r²SCAN run on Ta₅ZrCN₂ (space group P3m1) finished: DOS near E_F (about ±0.2 eV) = 0.368 states/eV per atom
GGA-PBEsol run on hexagonal tantalum diboride finished: formation energy per atom = -0.7 eV per atom [measured: formation enthalpy = -209.2 kJ/mol (hexagonal, 298 K)]
PET-OMat-S (machine-learned potential) run on VTa₃Nb₂C₃ (space group P3m1) (remark: without LO-TO splitting) finished: top zone-centre optical mode = 634 1/cm
r2SCAN+D3(BJ) run on Re3S3Se2Te (space group Cm) finished: mean atomic volume = 20 A^3/atom
PET-OMAD-S (machine-learned potential) run on Al₂ZrTi (space group P4mm) finished: formation energy per atom = -0.2 eV per atom
r²SCAN run on TaTe4 (space group P4/mcc) finished: length of lattice vector a = 6.618 Å, unit-cell parameter c = 6.916 Å, calculated density = 7.580 g cm⁻³, mean nearest-neighbour (NN) spacing = 2.891 Å, minimum first-shell coordination distance d_min of Ta = 2.891 Å, longest Ta–X distance (X = first-shell neighbor) = 2.891 Å [measured: a = 6.515, c = 6.811 Å (X-ray diffraction)]
HSE06@PBE run on BiSeCl (space group P63mc) finished: calculated lowest direct bandgap = 1.846 eV
r2SCAN+SOC run on LaCo₂Ag (space group P4/mmm) finished: DOS near E_F (about ±0.2 eV) = 0.652 states/eV per atom, maximum atom-resolved spin moment = 1.059 Bohr magnetons, max. abs. orbital moment on a single atom = 0.062 Bohr magnetons
GGA-PBEsol run on LaCu₃Si (space group P4mm) finished: formation energy per atom = -0.3 eV per atom
LAK run on BaScAu₂ (space group P4/mmm) finished: DOS near E_F (about ±0.2 eV) = 0.898 states/eV per atom, avg. Fermi velocity v_F = 3.898 10⁵ m/s
LDA run on BeCdSn₂As₄ (space group I-4) finished: formation energy per atom = -0.1 eV per atom
HSE06 run on Li₃Te₂ (space group P4mm) (remark: without LO-TO splitting) finished: top zone-centre optical mode = 380 1/cm